DFT results

compound, symmetry, system, method, remark, result, measured
Ge5Si, R32, "P replacing Si (P_Si), substitution level 1/8", HSE06 hybrid DFT, -, computed widest DOS gap near the Fermi level EF 0.452 eV; computed energy separation between the highest filled and lowest empty states 0.000 eV, -
thortveitite-type In2Si2O7, -, "Ti replacing In (Ti_In), substitution level 1/8", optB88-vdW, "doubtful: the moment doesn't fit the electron count, so bands are partly filled on this k-mesh", computed widest DOS gap near the Fermi level EF 2.988 eV; computed energy separation between the highest filled and lowest empty states 0.000 eV, -
o-HfO2, Pca21, "In replacing Hf (In_Hf), substitution level 1/8", HSE06 hybrid DFT, -, computed widest DOS gap near the Fermi level EF 5.361 eV; computed energy separation between the highest filled and lowest empty states 0.000 eV; net spin magnetisation per cell 1 μB; maximum site-projected spin moment 0.179 μB, undoped HfO2 (phase not stated): band gap 5.65 eV (300 K)
SiSTe, P-1, "Pb substituting for Si, 1 in 12", HSE06+D3(BJ), -, computed widest DOS gap near the Fermi level EF 1.744 eV; computed energy separation between the highest filled and lowest empty states 1.744 eV, -
Sn5S4Se6, P3m1, -, HSE06+D3, -, computed widest DOS gap near the Fermi level EF 1.179 eV; computed energy separation between the highest filled and lowest empty states 1.179 eV, "SnS0.8Se1.2 (alloy, P-3m1): band gap 1.53 eV (300 K, piezoreflectance)"
HfSnO4, I-4m2, "Sc replacing Hf (Sc_Hf), substitution level 1/5", HSE06 hybrid DFT, -, computed widest DOS gap near the Fermi level EF 4.507 eV; computed energy separation between the highest filled and lowest empty states 0.000 eV; net spin magnetisation per cell 1 μB; maximum site-projected spin moment 0.232 μB, -
K2BaThS4, P2/m, "Br replacing S (Br_S) (next to 2 Ba, 3 K and 1 Th), substitution level 1/16", HSE06 hybrid DFT, -, computed widest DOS gap near the Fermi level EF 3.215 eV; computed energy separation between the highest filled and lowest empty states 0.000 eV, -
In2GaP2As, Cm, -, RS-DDH, -, computed widest DOS gap near the Fermi level EF 1.068 eV; computed energy separation between the highest filled and lowest empty states 1.068 eV, -
Rb2SbF5, Cmcm, "Ge replacing Sb (Ge_Sb), substitution level 1/4", B3LYP, -, computed widest DOS gap near the Fermi level EF 2.631 eV; computed energy separation between the highest filled and lowest empty states 2.631 eV; net spin magnetisation per cell 1 μB; maximum site-projected spin moment 0.188 μB, -
LuAlNb2O8, P1, -, HSE06 hybrid DFT, -, computed widest DOS gap near the Fermi level EF 4.905 eV; computed energy separation between the highest filled and lowest empty states 4.905 eV, -
Mg5ZnO6, P4/mmm, "neutral Zn on the Mg site (Zn_Mg) (site 3 of 3), 48-atom simulation cell", DSH, -, computed widest DOS gap near the Fermi level EF 6.613 eV; computed energy separation between the highest filled and lowest empty states 6.613 eV, -
PdPt3S4, P42/m, "Se substituting for S, 1 in 16", DFT (PBEsol), -, computed widest DOS gap near the Fermi level EF 0.274 eV; computed energy separation between the highest filled and lowest empty states 0.274 eV, -
Cd2Hg2ZnS5, Cm, -, HSE06 hybrid DFT, -, computed widest DOS gap near the Fermi level EF 1.445 eV; computed energy separation between the highest filled and lowest empty states 1.445 eV, -
PbZn3S4, P-43m, "Al replacing Zn (Al_Zn), substitution level 1/12", HSE06 hybrid DFT, -, computed widest DOS gap near the Fermi level EF 1.451 eV; computed energy separation between the highest filled and lowest empty states 0.000 eV, -
CdHg3Te4, P-4m2, -, HSE06 hybrid DFT, -, computed widest DOS gap near the Fermi level EF 0.246 eV; computed energy separation between the highest filled and lowest empty states 0.246 eV, -
zinc-blende MgSe, -, "Sb replacing Se (Sb_Se), substitution level 1/27", DD-r2SCANH, -, computed widest DOS gap near the Fermi level EF 1.644 eV; net spin magnetisation per cell 1 μB; maximum site-projected spin moment 0.472 μB, "undoped MgSe (zincblende, F-43m): band gap 4.0 eV"
RbLiCd3O4, Cm, "neutral Li on the Cd site (Li_Cd) (site 3 of 3), 27-atom simulation cell", HSE06 hybrid DFT, -, computed widest DOS gap near the Fermi level EF 1.417 eV; computed energy separation between the highest filled and lowest empty states 0.829 eV; net spin magnetisation per cell 1 μB; maximum site-projected spin moment 0.624 μB, -
Ga2AlP3, Pm, "Cd substituting for Al (site 1 of 2), 1 in 4", HSE06 hybrid DFT, -, computed widest DOS gap near the Fermi level EF 1.914 eV; computed energy separation between the highest filled and lowest empty states 0.000 eV, -
GaAl5N6, P3m1, "neutral Al vacancy (V_Al) (site 1 of 5), 48-atom simulation cell", HSE06 hybrid DFT, -, computed widest DOS gap near the Fermi level EF 1.746 eV; computed energy separation between the highest filled and lowest empty states 1.157 eV; net spin magnetisation per cell 2.988 μB; maximum site-projected spin moment 0.543 μB, -
spinel ZnGa2O4, Fd-3m, -, sX-LDA, -, computed widest DOS gap near the Fermi level EF 4.365 eV; computed energy separation between the highest filled and lowest empty states 4.365 eV, -
Ga5P3As2, Imm2, "neutral P vacancy (V_P) (site 2 of 2), 50-atom simulation cell", DD-r2SCANH, doubtful, computed widest DOS gap near the Fermi level EF 0.626 eV, "undoped GaAs0.4P0.6 (alloy, F-43m): band gap 2.1 eV (300 K)"
orthorhombic Cu2ZnSiSe4, -, "Fe replacing Zn (Fe_Zn), substitution level 1/4", HSE06 hybrid DFT, -, computed widest DOS gap near the Fermi level EF 1.737 eV; computed energy separation between the highest filled and lowest empty states 1.737 eV; net spin magnetisation per cell 4 μB; maximum site-projected spin moment 3.569 μB, "undoped Cu2ZnSiSe4 (wurtz-stannite, Pmn21): band gap 2.15 eV (indirect, E perpendicular to c, extrapolated to 0 K)"
InGa7Te3Se5, P3m1, -, DD-RSH-CAM, -, computed widest DOS gap near the Fermi level EF 1.313 eV; computed energy separation between the highest filled and lowest empty states 1.313 eV, -
Zr2Sn4S5ClSe6, P3m1, middle one of the dopant pairs, r2SCAN+D3(BJ)-ATM, -, computed widest DOS gap near the Fermi level EF 0.560 eV; computed energy separation between the highest filled and lowest empty states 0.000 eV, -